1. rhombohedral La-Y-Ni compound LaY2Ni9 (space group No. 166): r2SCAN meta-GGA volume 14.5 Å³ per atom
2. orthorhombic BiEuNa3Sb2Sr2 (space group No. 38): r2SCAN+rVV10 volume 31.4 Å³ per atom
3. orthorhombic Sr-Pd-Ga compound Sr3PdGa2 (space group No. 62): r2SCAN meta-GGA volume 30.9 Å³ per atom
4. tetragonal calcium rhodium germanide CaRhGe3 (space group No. 107): r2SCAN meta-GGA volume 19.3 Å³ per atom
5. tetragonal lanthanum palladium gallium silicide La2Pd4Ga3Si (space group No. 115): r2SCAN meta-GGA volume 19.3 Å³ per atom
6. LuSCl (space group Pmmn): r2SCAN+rVV10 volume 25.1 Å³ per atom
7. triclinic H2I4Mn (space group No. 2): r2SCAN+U+rVV10 volume 29.9 Å³ per atom
8. monoclinic CrF6Ge2 (space group No. 15): r2SCAN+U+rVV10 volume 16.4 Å³ per atom
9. monoclinic Ba-Sr-Ca compound BaSrCa2 (space group No. 8): r2SCAN meta-GGA volume 51.6 Å³ per atom
10. triclinic MnO5S (space group No. 2): r2SCAN+U volume 11.6 Å³ per atom
11. Hf2FeAl3 (space group P63/mmc): r2SCAN meta-GGA volume 16.4 Å³ per atom
12. monoclinic C10H9BrClNO2 (space group No. 4): r2SCAN+rVV10 volume 10.3 Å³ per atom [experiment: volume = 10.69 Å³/atom (110 K, diffraction)]